First-principles data

CdS, (11-20) surface slab, ≈8 Å thick, S → Se substitution at the outermost S sites by PBE → ionisation energy 5.9 eV
WTaTe4 [P-6m2, hexagonal], substitutional Nb impurity at the W site, 1 in every 4 substituted by PBE (remark: doubtful: it includes the strain energy of another functional's geometry) → substitutional energy -1.3 eV
Ba2TiSnO6 [Fm-3m], neutral O vacancy, 30-atom cell, from the pure elements by SevenNet-0+D3(BJ) (machine-learned potential) → formation enthalpy 3.9 eV
YScInN3 [I4mm, tetragonal], (110)-oriented surface, 7.1 Å thin film by PBE → surface energy γ 0.8 J/m2
LaWB4 [Cmmm, orthorhombic] by PET-MAD-S 1.6 (machine-learned potential) → enthalpy of formation -0.5 eV per atom
NbAsO5 [P4/nmm, tetragonal], substitutional Si impurity at the As site, 1 in every 4 substituted by r2SCAN → substitutional energy -3.0 eV
InGaPAs [Pmm2, orthorhombic] by rev-vdW-DF2 → average volume per atom 25 A^3/atom
M'-LuTaO4 [P2/c, monoclinic], (010)-oriented surface, 5.4 Å thin film by PBE → CBM depth below vacuum 3.1 eV
Ag5Pb2O6 [P-31m, trigonal] by r2SCAN → length of lattice vector a 5.947 Å, unit-cell parameter c 6.468 Å; vs experiment: a = 5.941, c = 6.435 Å (diffraction)
HfSnO4 [Cmmm, orthorhombic], (010)-oriented surface, 10.4 Å thin film by HSE06 → theoretical band gap 2.9 eV
TiMoAlC [P-3m1, trigonal], (11-20)-oriented surface, 4.5 Å thin film by PBEsol → work function Φ 3.9 eV
ordered WGe0.75Si1.25 [Pm, monoclinic], neutral W vacancy (site 4 of 4), supercell of 24 atoms by PBEsol → density of states within about 0.4 eV of the Fermi energy 0.145 states/eV per atom
InAl3O6 [R3] by LDA (remark: doubtful: it includes the strain energy of another functional's geometry) → enthalpy of formation -3.0 eV per atom
InGaSSe [R3m, rhombohedral], two-dimensional (2D) nanosheet, layer count 3 by r2SCAN+rVV10 (remark: doubtful) → CBM depth below vacuum 4.5 eV
Au5Sn [R32], Cd substituting for Sn, 1 in 4 by PBE+D3(BJ) (remark: doubtful) → density of states within about 0.4 eV of the Fermi energy 0.315 states/eV per atom
TaSi2 [P3112] by PBE → density of states within about 0.4 eV of the Fermi energy 0.296 states/eV per atom